DFT results

Within B1WC, neutral antisite Te on the Zn sublattice (site 4 of 6) in Zn6S3Se2Te (space group #156) (36 atoms/cell) is found to have a calculated widest DOS gap near the Fermi level E_F of 1.349 eV and a calculated energy gap between occupied and unoccupied states of 1.349 eV.

rorisite (CaFCl) (space group #129) was studied in GGA-PBEsol, where its calculated widest DOS gap near the Fermi level E_F equals 5.516 eV and its calculated energy gap between occupied and unoccupied states equals 5.516 eV.

LaCO (space group #12) was studied in rMS-RPBEl, where its calculated widest DOS gap near the Fermi level E_F equals 3.446 eV and its calculated energy gap between occupied and unoccupied states equals 3.446 eV.

Te replacing S in cesium ytterbium sulfide CsYbS2 (space group #166) (sublattice concentration 1/14) was studied in PBE0 (remark: 4f levels left out), where its calculated widest DOS gap near the Fermi level E_F equals 3.523 eV and its calculated energy gap between occupied and unoccupied states equals 3.523 eV.

Within HSE, a neutral N vacancy defect (site 4 of 8) in ordered In0.25Al0.75N (space group #6) (32 atoms/cell) is found to have a calculated widest DOS gap near the Fermi level E_F of 2.273 eV, a calculated energy gap between occupied and unoccupied states of 0.478 eV, a cell spin magnetic moment of 1 μ_B and a largest on-site spin moment of 0.052 μ_B.

Experimentally, Ga2Te5 (I4/m) has a smallest direct gap of 1.36 eV (film, optical absorption corrected for scattering). Cr replacing Ga in Ga2Te5 (digallium pentatelluride) (space group #87) (sublattice concentration 1/8) was studied in HISS (remark: doubtful), where its calculated widest DOS gap near the Fermi level E_F equals 1.007 eV.

RbH2SeI (space group #51) was studied in HSE, where its calculated widest DOS gap near the Fermi level E_F equals 4.528 eV and its calculated energy gap between occupied and unoccupied states equals 4.528 eV.

Within r²SCAN+rVV10, the rubidium sodium scandium bromide Rb2NaScBr6 (space group #87) is found to have a calculated widest DOS gap near the Fermi level E_F of 3.628 eV and a calculated energy gap between occupied and unoccupied states of 3.628 eV.

Within RS-DDH, La2PdZnO6 (space group R-3) is found to have a calculated widest DOS gap near the Fermi level E_F of 2.778 eV and a calculated energy gap between occupied and unoccupied states of 2.778 eV.

A sheet of Sn2HfS2Se4 was studied in r²SCAN+rVV10, where its calculated widest DOS gap near the Fermi level E_F equals 0.716 eV and its calculated energy gap between occupied and unoccupied states equals 0.716 eV.

In the lab, undoped InS (Pnnm) shows a band gap of 1.9 eV (single crystal, 300 K, optical measurements). Te replacing S in InS (indium(II) sulfide) (space group #58) (sublattice concentration 1/16) was studied in r²SCAN, where its calculated widest DOS gap near the Fermi level E_F equals 1.694 eV and its calculated energy gap between occupied and unoccupied states equals 1.694 eV.

Cu replacing Zn in ZnSiN2 (zinc silicon nitride) (space group #122) (sublattice concentration 1/10) was studied in DD-r²SCANH (remark: doubtful), where its calculated widest DOS gap near the Fermi level E_F equals 3.203 eV.

Within PBEsol+U, post-titanite CaGe2O5 is found to have a calculated widest DOS gap near the Fermi level E_F of 2.974 eV and a calculated energy gap between occupied and unoccupied states of 2.974 eV.

Within HSE, Cl replacing S (site 1 of 2) in ordered CdS0.6Se0.4 (space group #71) (sublattice concentration 1/9) is found to have a calculated widest DOS gap near the Fermi level E_F of 0.716 eV and a calculated energy gap between occupied and unoccupied states of 0.000 eV.

When KTaO3 (Pm-3m) is measured, the band gap is 3.42 eV. Within HSE, cubic potassium metatantalate is found to have a calculated widest DOS gap near the Fermi level E_F of 3.491 eV and a calculated energy gap between occupied and unoccupied states of 3.491 eV.

Within HSE12, a neutral Te vacancy defect (site 1 of 3) in ordered Ga0.5Al0.5Te0.375Se0.625 (space group #156) (48 atoms/cell) is found to have a calculated widest DOS gap near the Fermi level E_F of 1.304 eV and a calculated energy gap between occupied and unoccupied states of 1.304 eV.

Within r²SCANh, a neutral P vacancy defect (site 6 of 6) in ordered In0.5Al1.5BP3 (space group #156) (36 atoms/cell) (remark: doubtful) is found to have a calculated widest DOS gap near the Fermi level E_F of 0.771 eV.

Au substituting for Pt in K3PtH5 (space group P4/mbm) (1 in 4) was studied in DFT-LDA, where its calculated widest DOS gap near the Fermi level E_F equals 2.441 eV and its calculated energy gap between occupied and unoccupied states equals 0.000 eV.

Na replacing Sc in thortveitite (scandium pyrosilicate) (sublattice concentration 1/6) was studied in HSE, where its calculated widest DOS gap near the Fermi level E_F equals 5.376 eV, its calculated energy gap between occupied and unoccupied states equals 0.441 eV, its cell spin magnetic moment equals 2 μ_B and its largest on-site spin moment equals 0.308 μ_B.

In the lab, undoped BiTaO4 (P-1) shows a band gap of 2.77 eV (powder, UV-visible diffuse reflectance). Within HSE, Nb substituting for Bi (site 1 of 2) in BiTaO4 (space group P-1) (1 in 4) is found to have a calculated widest DOS gap near the Fermi level E_F of 2.326 eV, a calculated energy gap between occupied and unoccupied states of 1.517 eV and a cell spin magnetic moment of 2 μ_B.

Within GGA-PBEsol, SnTl2F2Cl4 (space group #12) is found to have a calculated widest DOS gap near the Fermi level E_F of 2.847 eV and a calculated energy gap between occupied and unoccupied states of 2.847 eV.

Within PBEsol0, a neutral F vacancy defect in sodium thorium fluoride Na2ThF6 (space group #162) (27 atoms/cell) is found to have a calculated widest DOS gap near the Fermi level E_F of 6.683 eV, a calculated energy gap between occupied and unoccupied states of 2.037 eV, a cell spin magnetic moment of 1 μ_B and a largest on-site spin moment of 0.229 μ_B.

Within RS-DDH, a neutral Ne interstitial defect in potassium thallium selenide KTlSe2 (space group #140) (32 atoms/cell) is found to have a calculated widest DOS gap near the Fermi level E_F of 1.967 eV and a calculated energy gap between occupied and unoccupied states of 1.967 eV.

C replacing N (next to 1 In, 3 Sc and 2 Y) in yttrium scandium indium nitride YSc4InN6 (space group #6) (sublattice concentration 1/12) was studied in HSE, where its calculated widest DOS gap near the Fermi level E_F equals 0.988 eV and its calculated energy gap between occupied and unoccupied states equals 0.000 eV.